Q: What does DFT (LDA) give for orthorhombic BaCaHf2O6 (barium calcium hafnium oxide) in Amm2 (remark: doubtful: it includes the strain energy of another functional's geometry)?
A: The formation energy is -3.70 eV per atom.

Task: estimate the PET-OMat-S (machine-learned potential) result for rhombohedral intermetallic Sc4AgNi2Mg in R-3m.
Answer: bulk modulus 78 GPa

Q: What does r2SCAN+D4 give for trigonal In3AlP3As in P3m1 (biaxially strained by -0.75% in the (0001) plane)?
A: The hole mass (harmonic mean over directions) is 0.229 m_e, the energy relative to the unstrained cell is 1.408 meV/atom and the mean in-plane stress, positive in tension is -1.186 GPa.

Q: What does MGGAC give for tetragonal intermetallic FeRh4AuGa2 in P4/mmm (constrained to the FeRh4CuGa2 lattice)?
A: The net magnetic moment is 0.62 μB per atom.

Task: estimate the DFT-r2SCAN result for tetragonal intermetallic MgScAl6 in P4/mmm.
Answer: density 2.793 g/cm³, mean distance to the nearest neighbour 2.889 Å, lattice constant a 5.794 Å, lattice constant c 4.093 Å and mean distance from the Al site to its 12 nearest neighbours 2.896 Å

Task: estimate the DFT (LDA) result for In2Al2NAs3 in P-4m2.
Answer: formation energy -0.29 eV per atom

Q: What does DFT (LDA) give for cubic intermetallic PuAl3 in Pm-3m (biaxially strained by +3% in the (001) plane)?
A: The net magnetic moment is 0.00 μB per atom.

Q: What does DFT-r2SCAN give for trigonal intermetallic Co7Ni2Cu in P3m1 (uniaxial strain ∥ [0001]: -3.6%)?
A: The net magnetic moment is 1.38 μB per atom.

Q: What does HSE03 give for monoclinic HfTeSe4 in C2/m?
A: The calculated smallest direct gap is 0.910 eV and the hole mass (harmonic mean over directions) is 0.186 m_e.

Q: What does DFT (LDA) give for WInOBr4 in C2/m?
A: The formation energy is -1.42 eV per atom.

Task: estimate the DFT-PBEsol result for Na2ZnSnSe4 in I-42m (I-42m order with 33% unlike pairs).
Answer: volume 22.9 Å³ per atom

Q: What does DFT-PBEsol give for trigonal Cu2GaAlO4 (copper gallium aluminum oxide) in P-3m1 (remark: without LO-TO splitting)?
A: The highest zone-center phonon frequency is 775 cm⁻¹.

Q: What does DFT-PBEsol give for MnP-type VS?
A: The volume is 13.0 Å³ per atom.
In the lab, it shows a volume of 14.11 Å³/atom (diffraction).

Task: estimate the PET-OMAD-S (machine-learned potential) result for tetragonal PbSnS2 (lead tin sulfide) in P4/mmm.
Answer: volume 24.7 Å³ per atom

Q: What does DFT-HSE06 give for tetragonal CdZn4Se5 (cadmium zinc selenide) in I4/mmm?
A: The density of states within about 0.2 eV of the Fermi level is 0.162 states/eV per atom.

Task: estimate the rev-vdW-DF2 result for orthorhombic MnGeO2 in Cmc21 (biaxially strained by +1% in the (010) plane).
Answer: mean electron effective mass 0.40 electron masses

Q: What does DFT-HSE06 give for Hf6MoCu in Pmmm (on the lattice of Ti6MoCu)?
A: The density of states within about 0.2 eV of the Fermi level is 0.620 states/eV per atom.

Q: What does HSE06+D3(BJ) give for monoclinic MoW3Te8 (molybdenum tungsten telluride) in Cm (remark: doubtful: it includes the strain energy of another functional's geometry)?
A: The energy relative to the Pm order is -0.146 meV/atom.

Task: estimate the DFT-HSE06 result for tetragonal intermetallic V5Ru3 in P4/mmm (biaxially strained by +1.5% in the (001) plane).
Answer: volume 13.3 Å³ per atom

Q: What does AM05 give for tetragonal Cs2Ba2PAs in P4mm?
A: The volume is 43.2 Å³ per atom.

Q: What does DFT-PBEsol give for tetragonal ZrSnSe2S2 in P-4 (P = 6 GPa) (remark: doubtful)?
A: The hole mass (harmonic mean over directions) is 0.605 m_e.

Q: What does DFT-r2SCAN give for monoclinic Y2Sc2InN5 (yttrium scandium indium nitride) in C2/m?
A: The density is 5.780 g/cm³, the mean distance to the nearest neighbour is 2.295 Å, the lattice constant a is 5.760 Å, the lattice constant b is 16.69 Å, the lattice constant c is 5.755 Å and the β of the conventional cell is 109.9 °.

Task: estimate the DFT-PBEsol result for tetragonal CuZrP2 (copper zirconium phosphide) in P4/nmm (P = 1.5 GPa).
Answer: calculated band gap 0.00 eV

Q: What does rVV10 give for triclinic C12H24N2S2 in P-1 (P = 1.5 GPa)?
A: The mean electron effective mass is 3.24 electron masses.